First-principles data

## K2HfWO6 (Fm-3m)
MS-B86bl results
cell volume per atom: 13 Å³/atom

## Ga3AlPAs3 (P3m1, no. 156)
SevenNet-l3i5 (machine-learned potential) results
cell volume per atom: 23 Å³/atom

## Ag2CdPbS2Se2 (Fmm2, no. 42)
HSE06 hybrid DFT results
cell volume per atom: 27 Å³/atom

## Nb3Au (Pm-3n)
PET-OMat-S (machine-learned potential) results
cell volume per atom: 18 Å³/atom
experiment: volume = 17.73 Å³/atom (diffraction)

## NaSe (Immm, no. 71)
r2SCAN meta-GGA results
cell volume per atom: 25 Å³/atom

## InSb3SeTe5 (Pm, no. 6)
HSE06+D3(BJ) results
cell volume per atom: 29 Å³/atom

## CsCdClBr2 (P21/m)
WC results
cell volume per atom: 34 Å³/atom

## Cu (Fm-3m), +1% uniaxial strain along [110]
MS-PBEl results
cell volume per atom: 11 Å³/atom
experiment: unstrained Cu (Fm-3m): volume = 11.49 Å³/atom (180 K, diffraction)